DFT results

orthorhombic HfZrTi2N4 [Pmmm, orthorhombic]
functional: PBEsol
elastic-constant Debye temperature T_D: 698.3 K

hexagonal WMoS4 [P-6m2, hexagonal]
functional: r2SCAN
calculated E_g (direct): 1.649 eV
lab value: WMoS4 (alloy, P63/mmc): smallest direct gap = 1.85 eV (photoluminescence)

defect chalcopyrite CdIn2Te4 [I-4]
functional: LDA
remark: doubtful
static dielectric constant: 14

orthorhombic Fe2HgP2O8 [Fddd, orthorhombic]
functional: PBE+U
largest local spin magnetic moment μ_spin: 3.760 Bohr magnetons

rhombohedral ScInO3 [R3c, rhombohedral]
functional: HSE06
calculated energy band gap: 4.4 eV

tetragonal RbCsMg2F6 [P4/mmm, tetragonal]
functional: r2SCAN
m_e*: 0.45 m₀

hexagonal Mn2As (dimanganese arsenide) [P-62m, hexagonal]
functional: optB86b-vdW
remark: doubtful: it includes the strain energy of another functional's geometry
E_form: -0.1 eV atom⁻¹

orthorhombic SnZr2SiO8 [Cmm2, orthorhombic]
functional: rigid-ion Morse (force field)
min. optical phonon freq. at Γ (imag. as negative): 165.0 cm⁻¹

rhombohedral CuAlNBr [R3m, rhombohedral]
functional: PBEsol
calculated energy band gap: 0.0 eV

MoTeO6 [Pmn21], -1% biaxial strain in the (010) plane
functional: PBE
remark: doubtful
electronic density of states near the Fermi level (within about 0.4 eV): 0.183 states/eV per atom

monoclinic MgCdZn4O6 [P2/m, monoclinic], -1.6% (001) biaxial strain
functional: mBJ
remark: doubtful
reciprocal of the direction-averaged inverse hole effective mass: 0.872 m₀

monoclinic Si4CGe3 [Pm, monoclinic], +3.6% strain along [001], no Poisson relaxation
functional: PBE
⟨d_NN⟩: 2.230 Å
minimum distance from C to its nearest neighbors: 1.947 Å
distance from C to its farthest first-shell neighbor: 2.239 Å